{"compound": "Mo₁₀B₄AsP", "space_group": "I422", "system": "-2% [100] uniaxial strain", "method": "r2SCAN+D3(BJ)", "volume [Å³ per atom]": 12.3}
{"compound": "MgZnC₂N₄", "space_group": "R3̄m", "method": "DFT (PBEsol)", "volume [Å³ per atom]": 10.7}
{"compound": "thiourea phase V (CH₄N₂S)", "expt.": "volume 11.27 Å³/atom (diffraction)", "method": "PET-MAD-S 1.6+D3(BJ) (machine-learned potential)", "volume [Å³ per atom]": 10.5}
{"compound": "ScSiSe₃", "space_group": "R3̄", "system": "(0001)-plane biaxial strain: +3%", "method": "r2SCAN+D3(BJ)", "volume [Å³ per atom]": 25.2}
{"compound": "Sc2Mn4SiGeC2", "space_group": "Amm2", "method": "r2SCAN meta-GGA", "volume [Å³ per atom]": 13.1}
{"compound": "ScCr₂AlO₆", "space_group": "R3", "method": "LDA+U", "volume [Å³ per atom]": 9.6}
{"compound": "CaYIr₂Ga", "space_group": "Imm2", "method": "HSE06 hybrid DFT", "volume [Å³ per atom]": 20.2}
{"compound": "MgCdBeSnS₄", "space_group": "I4̄", "method": "DFT (PBEsol)", "volume [Å³ per atom]": 22.3}
{"compound": "SrCuSCl", "space_group": "P4/nmm", "method": "OFR2", "volume [Å³ per atom]": 20.4}
{"compound": "HfCo₂NiGe₂", "space_group": "P4̄m2", "method": "MACE-MPA-0 (machine-learned potential)", "volume [Å³ per atom]": 14.1}
{"compound": "La₂Mo₂C₃", "space_group": "C2/m", "system": "(100)-plane biaxial strain: +3%", "method": "DFT (PBEsol)", "volume [Å³ per atom]": 16.5}
{"compound": "MgNi₂Si₂", "space_group": "Cmcm", "method": "r2SCAN meta-GGA", "volume [Å³ per atom]": 13.9}
{"compound": "MgCd₂Zn₂O₅", "space_group": "C222₁", "method": "DFT (PBEsol)", "volume [Å³ per atom]": 13.5}
{"compound": "C₁₆H₈F₆O₆S₂", "space_group": "P1̄", "system": "at a pressure of 1.5 GPa", "expt.": "C16H8F6O6S2 (P-1) at ambient pressure: volume 11.34 Å³/atom (100 K, diffraction)", "method": "r2SCAN+D3(BJ)", "volume [Å³ per atom]": 10.1}
{"compound": "Ga₄Al₃P₃Sb₄", "space_group": "R3m", "system": "(0001)-plane biaxial strain: -1.6%", "method": "r2SCAN meta-GGA", "volume [Å³ per atom]": 24.6}
{"compound": "Au₆AgAl₂", "space_group": "Fmmm", "method": "HSE06 hybrid DFT", "volume [Å³ per atom]": 16.9}
{"compound": "Y₃CoAlS₇", "space_group": "P6₃", "method": "SevenNet-0 (machine-learned potential)", "volume [Å³ per atom]": 20.4}
{"compound": "CoPSe", "space_group": "P21/c", "system": "+2.4% biaxial strain in the (100) plane", "method": "PET-OMat-S (machine-learned potential)", "volume [Å³ per atom]": 15.6}
{"compound": "RbLa₂TlSe₄", "space_group": "P6̄m2", "method": "DFT (PBEsol)", "volume [Å³ per atom]": 31.9}
{"compound": "MnCrP2", "space_group": "P63/mmc", "method": "AM05", "volume [Å³ per atom]": 11.8}
{"compound": "BeMg₃S₂Se₂", "space_group": "R3m", "method": "HSE06 hybrid DFT", "volume [Å³ per atom]": 22.2}
{"compound": "Mg₂Al₆N", "space_group": "Fm3̄m", "method": "r2SCAN meta-GGA", "volume [Å³ per atom]": 15.7}
{"compound": "La₄Bi₃Te", "space_group": "P2/c", "method": "HISS", "volume [Å³ per atom]": 35.9}
{"compound": "Ta₃TiV₂Pt₂", "space_group": "I4mm", "method": "MACE-MPA-0 (machine-learned potential)", "volume [Å³ per atom]": 16.1}